Calculated properties

1. rock-salt TlCl [Fm-3m]: SCAN V/N 32.7 Å³/atom [lab value: TlCl (Pm-3m): volume 29.68 Å³/atom (diffraction)]
2. bismuth ruthenium oxide BiRuO₃ [R3c], -1.5% biaxial strain in the (0001) plane: DFT-PBE V/N 12.3 Å³/atom
3. Cd₂Hg₃SeTe₄ [Imm2]: Stillinger-Weber (force field) V/N 32.6 Å³/atom
4. ordered In₀.₂₅Ga₀.₇₅Te [P3m1], -1% uniaxial strain along [1-100]: PBE+D3(BJ) V/N 30.8 Å³/atom